Computed values

dibarium nitride (R-3m) was studied in r²SCAN, where its volume equals 35.6 Å³/atom. In the lab, it shows a volume of 35.03 Å³/atom (293 K, diffraction).

Sr2LaNi (Cmcm) was studied in anisotropic Eliashberg theory in PBEsol, where its superconducting temperature by anisotropic Eliashberg theory equals 0.5 K.

YbPd2Ge2 (I4/mmm) was studied in PBEsol, where its ratio of the highest to the lowest resistivity by direction equals 1.43, its phonon-limited resistivity at 300 K along the best direction equals 24.08 μΩ cm, its resistivity at 300 K of a square wire 8 nm wide equals 34.6 μΩ cm, its Drude lifetime of the electrons at 300 K equals 7.5 fs, its plasma energy in PBEsol equals 4.66 eV and its phonon-limited resistivity at 77 K by Ziman's formula equals 6.34 μΩ cm.

Within r²SCAN, K2Sn2Si2O7 (P-3m1) is found to have a calculated least direct gap of 3.56 eV.